Computed values

crystal	space group	system	functional	remark	result	experimental value
C15b ZrNi5	-	-	LDA	-	DOS near EF (about ±0.2 eV) 1.195 states/eV per atom; spin polarization near the Fermi level -26.27 %; largest local magnetic moment (spin contribution) 0.280 μB	-
MoSTe	P3m1	+0.5% equibiaxial strain in (0001)	LDA	-	DOS near EF (about ±0.4 eV) 0.124 states/eV per atom	-
Ba2SnTiO6	P4/mmm	ε_[100] = +2%, uniaxial	PBE	doubtful	direction-averaged hole mass mh (harmonic mean) 1.155 m_e	-
BiSbSTe2	-	sheet, +1% biaxial strain in its plane	TPSS	-	IP 5.35 eV	-
La3Pb	Pm-3m	-	LDA	doubtful	Fermi velocity averaged over the Fermi surface 3.113 10⁵ m/s	-
Mg2InAl3O8	R-3m	-3% biaxial strain in the (10-10) plane	PBEsol	-	E_strained − E_unstrained 21.23 meV atom⁻¹; average in-plane normal stress (+ tensile, − compressive) -10.93 GPa	-
ErCoAgB2	I-4m2	-	MACE-MPA-0 (machine-learned potential)	-	compression modulus 138 GPa	-
Ta3VO10	Pm	at 8 GPa	PBEsol	-	calculated electronic band gap 0.77 eV	-
ScGe2SbSe5	P3m1	-	rVV10	-	calculated direct band gap 0.670 eV	-
ScFe3Pt3P4	Amm2	spin polarisation off	PBE	-	lattice constant a 3.598 angstrom; b-axis length 7.020 angstrom; cell length c 11.71 angstrom; crystallographic density Dx 10.35 g cm⁻³; mean nearest-neighbour distance 2.306 angstrom	-
BaLa2ZrO6	P21/c	-	PET-OMat-S (machine-learned potential)	-	average volume per atom 17.5 A^3/atom	-
Mg3S2Se	P-3m1	-2% equibiaxial strain in (11-20)	PET-MAD-S 1.6 (machine-learned potential)	-	E_strained − E_unstrained 7.689 meV atom⁻¹; average in-plane normal stress (+ tensile, − compressive) -3.414 GPa	-
InAlSb2	Cm	-	PET-OMAD-S+D3(BJ) (machine-learned potential)	-	average volume per atom 30.6 A^3/atom	-
hcp palladium	-	-1% equibiaxial strain in (10-10)	PET-OMAD-S (machine-learned potential)	-	E_strained − E_unstrained 1.518 meV atom⁻¹; average in-plane normal stress (+ tensile, − compressive) -1.552 GPa	-
Ca2FeNbO6	Pmm2	-	PET-OMat-S (machine-learned potential)	-	compression modulus 95 GPa	-
MgZnSe2	P6_3mc	+1.2% equibiaxial strain in (0001)	PBE	-	E_strained − E_unstrained 1.987 meV atom⁻¹; average in-plane normal stress (+ tensile, − compressive) 1.078 GPa	-
MoWSSe3	P3m1	ε_[0001] = +1.5%, uniaxial	GLLB-SC	-	calculated electronic band gap 1.25 eV	-
VCoSi	Pnma	-	rVV10	doubtful: the average over energy may be far from the value at the Fermi level itself, and can even change the other way	DOS near EF (about ±0.4 eV) 0.809 states/eV per atom	-
CaZnO2	R3m	-	r²SCAN	-	electron effective mass 0.29 m_e	-
NaSrIn3P4	P-43m	+3% equibiaxial strain in (001)	PBE	-	average volume per atom 29.2 A^3/atom	-
SnSSe	P2/m	ε_[001] = +1%, uniaxial	B3PW91	-	calculated direct band gap 2.081 eV	-
Fe2IrPd3Ni2	Pmmm	-	PBEsol	-	DOS near EF (about ±0.2 eV) 0.924 states/eV per atom; spin polarization near the Fermi level -26.89 %; largest local magnetic moment (spin contribution) 3.040 μB	-
SnSiC2	P6_3mc	-	PBEsol	-	average volume per atom 13.0 A^3/atom	-
W3VSi8	C2/m	-	PET-OMat-S (machine-learned potential)	-	average volume per atom 13.5 A^3/atom	-
GaAl3O6	R-3	ε_[0001] = +1.5%, uniaxial	PBEsol	-	lattice constant a 4.838 angstrom; cell length c 14.12 angstrom; crystallographic density Dx 4.295 g cm⁻³; mean nearest-neighbour distance 1.870 angstrom; minimum first-shell coordination distance d_min of O 1.846 angstrom; maximum distance from O to its first-shell neighbors 2.015 angstrom	-
RhCo	Pm	-	PET-OMat-S (machine-learned potential)	-	compression modulus 154 GPa	-
AuMn	Pm-3m	at the lattice parameters of NiMn	PBEsol	-	mean nearest-neighbour distance 2.485 angstrom; average nearest-neighbor distance at the 8-coordinate Au site 2.485 angstrom	-
VPtS2Se2	-	two-dimensional crystal, at the lattice parameters of SnPtS2Se2	PBE	-	largest local magnetic moment (spin contribution) 1.127 μB	-
lanthanum oxyfluoride (LaOF)	P4/nmm	-	PBEsol	-	lowest optical phonon frequency at Γ (imaginary shown as negative) 82.90 cm^-1; relative permittivity εr (electronic contribution, averaged over directions) 4.240	-
Si5GeP8	Pm	-	PET-OMAD-S (machine-learned potential)	without LO-TO splitting	maximum zone-center phonon frequency (no LO-TO splitting) 546 cm^-1	-
cubic potassium niobate	-	+1.5% equibiaxial strain in (001)	PBEsol	-	average volume per atom 13.0 A^3/atom	unstrained KNbO3 (P4mm): volume = 12.98 Å³/atom (diffraction)
Ti2AgCu	P4mm	+1.5% equibiaxial strain in (001)	PET-OMat-S (machine-learned potential)	-	average volume per atom 15.9 A^3/atom	-